DFT results

compound, symmetry, system, measured, method, remark, calculated smallest direct gap [eV]
cubic ordered Mg0.75Zn0.25O, No. 215, external pressure of 16 GPa, -, DD-r2SCANH, -, 6.572
monoclinic BF2, No. 14, -, -, optB86b-vdW, -, 4.951
rhombohedral Sc2BiLaO6, No. 146, fixed LaBiAl2O6 cell, -, CAM-B3LYP+SOC, -, 6.179
tetragonal ordered Ga0.5Al0.5N, No. 115, -, -, GW (G₀W₀@r2SCAN), doubtful: the differences between the cells may be largely numerical noise or rounding, 4.437
monoclinic Ga3Tl2P3S3, No. 6, -, -, DD-RSH-CAM, -, 1.669
monoclinic ordered PbSnSeTe0.5S0.5, No. 8, +0.8% strain applied along the [010] axis, -, r2SCAN, -, 0.474
tetragonal AlBiO3, No. 99, external pressure of 20 GPa, -, HSE06, -, 3.417
trigonal BeS, No. 164, -, -, rev-vdW-DF2, -, 4.693
monoclinic SnSc4O8, No. 12, -, -, HSE06, -, 5.290
trigonal ordered In0.75Ga0.25P, No. 156, -, "In0.75Ga0.25P (P63mc): band gap = 1.6 eV (nanostructure, 10 K, photoluminescence assigned to band-to-band emission)", HSE06, -, 1.265
RbKH2Cl4, I422, -, -, DD-RSH-CAM+SOC, -, 9.019
cubic VGaBa2O6, No. 225, fixed Ba2GaTaO6 cell, -, HSE06, -, 2.756
monoclinic ordered Cs0.5Na0.5InBr2, No. 10, -, -, EV93, -, 2.460
rhombohedral MgCN2, No. 166, "(0001) biaxial strain, ε = +1%", -, HSE06, -, 5.736
tetragonal Al3P2As, No. 115, external pressure of 2 GPa, -, DD-RSH-CAM, -, 2.165
trigonal Sn3ZrS3Se5, No. 156, -, -, HSE03, -, 1.448